Simulation summary

DFT-r2SCAN predicts that alpha-CeS2 has a volume of 22.5 Å³ per atom. As measured, CeS2 (Pnma) has a volume of 22.42 Å³/atom (diffraction).